First-principles data

[Boltzmann equation in r2SCAN] orthorhombic iron diboride (FeB₂) [Pnma]: relative coherence contribution to the lattice thermal conductivity at 300 K (BTE, r2SCAN) = 0.40 %, ratio of maximum to minimum directional lattice thermal conductivity at 300 K from the Boltzmann transport equation with the r2SCAN functional = 1.13, lowest principal lattice thermal conductivity at 300 K from the phonon Boltzmann equation with r2SCAN force constants = 50.58 W/(m K), mean phonon Γ/ω (r2SCAN, 300 K) = 0.4 %, κl,avg at T = 300 K (r²SCAN) = 53.07 W/(m K)
[Boltzmann equation in r2SCAN+rVV10] Ba3BiN [P63/mmc]: relative coherence contribution to the lattice thermal conductivity at 300 K (BTE, r2SCAN) = 7.85 %, ratio of maximum to minimum directional lattice thermal conductivity at 300 K from the Boltzmann transport equation with the r2SCAN functional = 3.12, lowest principal lattice thermal conductivity at 300 K from the phonon Boltzmann equation with r2SCAN force constants = 0.89 W/(m K), mean phonon Γ/ω at 300 K (r2SCAN BTE) = 4.23 %, r2SCAN BTE lattice thermal conductivity at 300 K, averaged over x, y and z = 1.52 W/(m K)
[Boltzmann equation in r2SCAN] half-Heusler ScNiSb [F-43m]: relative coherence contribution to the lattice thermal conductivity at 300 K (BTE, r2SCAN) = 0.35 %, ratio of maximum to minimum directional lattice thermal conductivity at 300 K from the Boltzmann transport equation with the r2SCAN functional = 1.00, lowest principal lattice thermal conductivity at 300 K from the phonon Boltzmann equation with r2SCAN force constants = 14.39 W/(m K), mean phonon Γ/ω at 300 K (r2SCAN BTE) = 0.47 %, r2SCAN BTE lattice thermal conductivity at 300 K, averaged over x, y and z = 14.39 W/(m K); vs expt.: thermal conductivity = 8.1 W/(m K) (295 K, measured total)
[Boltzmann equation in r2SCAN+rVV10] 2H-SnS2 [P-3m1]: relative coherence contribution to the lattice thermal conductivity at 300 K (BTE, r2SCAN) = 1.00 %, ratio of maximum to minimum directional lattice thermal conductivity at 300 K from the Boltzmann transport equation with the r2SCAN functional = 6.97, lowest principal lattice thermal conductivity at 300 K from the phonon Boltzmann equation with r2SCAN force constants = 2.32 W/(m K), mean phonon Γ/ω at 300 K (r2SCAN BTE) = 1.90 %, r2SCAN BTE lattice thermal conductivity at 300 K, averaged over x, y and z = 11.57 W/(m K); vs expt.: SnS2 (P-3m1): thermal conductivity = 3.45 W/(m K) (nanostructure, 16 nm, in the basal plane, 295 K, microfabricated thermoelectric measurement platform)
[Boltzmann equation in r2SCAN] rhombohedral ordered Ga₀.₅Al₀.₅Sb [R3m]: relative coherence contribution to the lattice thermal conductivity at 300 K (BTE, r2SCAN) = 0.12 %, ratio of maximum to minimum directional lattice thermal conductivity at 300 K from the Boltzmann transport equation with the r2SCAN functional = 1.09, lowest principal lattice thermal conductivity at 300 K from the phonon Boltzmann equation with r2SCAN force constants = 38.71 W/(m K), mean phonon Γ/ω (r2SCAN, 300 K) = 0.4 %, r2SCAN BTE lattice thermal conductivity at 300 K, averaged over x, y and z = 41.05 W/(m K)
[Boltzmann equation in r2SCAN+rVV10] tetragonal ordered InSb₀.₅As₀.₅ [I4̄2d]: relative coherence contribution to the lattice thermal conductivity at 300 K (BTE, r2SCAN) = 1.22 %, mean phonon Γ/ω at 300 K (r2SCAN BTE) = 1.24 %
[Boltzmann equation in r2SCAN] zinc-blende ZnSe [F4̄3m]: relative coherence contribution to the lattice thermal conductivity at 300 K (BTE, r2SCAN) = 1.00 %, ratio of maximum to minimum directional lattice thermal conductivity at 300 K from the Boltzmann transport equation with the r2SCAN functional = 1.00, lowest principal lattice thermal conductivity at 300 K from the phonon Boltzmann equation with r2SCAN force constants = 19.70 W/(m K), mean phonon Γ/ω at 300 K (r2SCAN BTE) = 1.00 %, r2SCAN BTE lattice thermal conductivity at 300 K, averaged over x, y and z = 19.70 W/(m K), r²SCAN κl,avg at T = 300 K and grain size d = 20 nm = 4.39 W/(m K); vs expt.: thermal conductivity = 18 W/(m K) (300 K, CVD material)
[Boltzmann equation in r2SCAN+rVV10] cubic Zn₃BeTe₄ [P4̄3m]: relative coherence contribution to the lattice thermal conductivity at 300 K (BTE, r2SCAN) = 0.91 %, ratio of maximum to minimum directional lattice thermal conductivity at 300 K from the Boltzmann transport equation with the r2SCAN functional = 1.00, lowest principal lattice thermal conductivity at 300 K from the phonon Boltzmann equation with r2SCAN force constants = 16.46 W/(m K), mean phonon Γ/ω at 300 K (r2SCAN BTE) = 0.67 %, mean phonon thermal conductivity κph at 300 K calculated using r2SCAN with van der Waals corrections = 16.5 W/(m K)
[Boltzmann equation in r2SCAN] tetragonal strontium chromate (SrCrO₄) [I4₁/a]: relative coherence contribution to the lattice thermal conductivity at 300 K (BTE, r2SCAN) = 11.66 %, r2SCAN anisotropy ratio (max/min) of the lattice thermal conductivity κL at 300 K = 1.37, lowest directional κL at 300 K (r2SCAN) = 2.13 W/(m K), mean phonon Γ/ω (r2SCAN, 300 K) = 2.6 %, r2SCAN BTE lattice thermal conductivity at 300 K, averaged over x, y and z = 2.65 W/(m K)
[Boltzmann equation in r2SCAN] Ba4HfO6 [R-3c]: relative coherence contribution to the lattice thermal conductivity at 300 K (BTE, r2SCAN) = 16.44 %, ratio of maximum to minimum directional lattice thermal conductivity at 300 K from the Boltzmann transport equation with the r2SCAN functional = 1.50, lowest directional κL at 300 K (r2SCAN) = 1.99 W/(m K), mean phonon Γ/ω at 300 K (r2SCAN BTE) = 3.04 %, r2SCAN BTE lattice thermal conductivity at 300 K, averaged over x, y and z = 2.31 W/(m K)
[Boltzmann equation in r2SCAN+rVV10] chalcopyrite MgSiAs2 [I-42d]: relative coherence contribution to the lattice thermal conductivity at 300 K (BTE, r2SCAN) = 0.66 %, ratio of maximum to minimum directional lattice thermal conductivity at 300 K from the Boltzmann transport equation with the r2SCAN functional = 1.01, lowest principal lattice thermal conductivity at 300 K from the phonon Boltzmann equation with r2SCAN force constants = 19.60 W/(m K), mean phonon Γ/ω at 300 K (r2SCAN BTE) = 0.55 %, r2SCAN BTE lattice thermal conductivity at 300 K, averaged over x, y and z = 19.69 W/(m K), average κ_lat (r2SCAN+vdW, 300 K, grain size 20 nm) = 3.8 W/(m K)
[Boltzmann equation in r2SCAN] tetragonal CuMg₂GaSe₄ [I4̄2m]: relative coherence contribution to the lattice thermal conductivity at 300 K (BTE, r2SCAN) = 2.08 %, ratio of maximum to minimum directional lattice thermal conductivity at 300 K from the Boltzmann transport equation with the r2SCAN functional = 1.08, lowest directional κL at 300 K (r2SCAN) = 5.46 W/(m K), mean phonon Γ/ω at 300 K (r2SCAN BTE) = 1.63 %, r2SCAN BTE lattice thermal conductivity at 300 K, averaged over x, y and z = 5.74 W/(m K)
[Boltzmann equation in r2SCAN] tetragonal Zn₂PI [I4̄2d]: relative coherence contribution to the lattice thermal conductivity at 300 K (BTE, r2SCAN) = 17.08 %, ratio of maximum to minimum directional lattice thermal conductivity at 300 K from the Boltzmann transport equation with the r2SCAN functional = 1.07, lowest principal lattice thermal conductivity at 300 K from the phonon Boltzmann equation with r2SCAN force constants = 1.07 W/(m K), mean phonon Γ/ω at 300 K (r2SCAN BTE) = 4.22 %, κl,avg at T = 300 K (r²SCAN) = 1.09 W/(m K)
[Boltzmann equation in r2SCAN] Ca3Al2O6 [I4/mmm]: relative coherence contribution to the lattice thermal conductivity at 300 K (BTE, r2SCAN) = 10.89 %, ratio of maximum to minimum directional lattice thermal conductivity at 300 K from the Boltzmann transport equation with the r2SCAN functional = 1.81, lowest principal lattice thermal conductivity at 300 K from the phonon Boltzmann equation with r2SCAN force constants = 4.68 W/(m K), mean phonon Γ/ω (r2SCAN, 300 K) = 2.6 %, κl,avg at T = 300 K (r²SCAN) = 7.22 W/(m K)
[Boltzmann equation in r2SCAN+rVV10] cubic ordered Hg₀.₂₅Cd₀.₇₅Se [P4̄3m]: relative coherence contribution to the lattice thermal conductivity at 300 K (BTE, r2SCAN) = 8.81 %, ratio of maximum to minimum directional lattice thermal conductivity at 300 K from the Boltzmann transport equation with the r2SCAN functional = 1.00, lowest principal lattice thermal conductivity at 300 K from the phonon Boltzmann equation with r2SCAN force constants = 1.19 W/(m K), mean phonon Γ/ω at 300 K (r2SCAN BTE) = 3.40 %, r2SCAN BTE lattice thermal conductivity at 300 K, averaged over x, y and z = 1.19 W/(m K)
[Boltzmann equation in r2SCAN] BaGeO3 [P212121]: relative coherence contribution to the lattice thermal conductivity at 300 K (BTE, r2SCAN) = 17.86 %, ratio of maximum to minimum directional lattice thermal conductivity at 300 K from the Boltzmann transport equation with the r2SCAN functional = 1.82, lowest principal lattice thermal conductivity at 300 K from the phonon Boltzmann equation with r2SCAN force constants = 1.07 W/(m K), mean phonon Γ/ω at 300 K (r2SCAN BTE) = 4.26 %, κl,avg at T = 300 K (r²SCAN) = 1.48 W/(m K)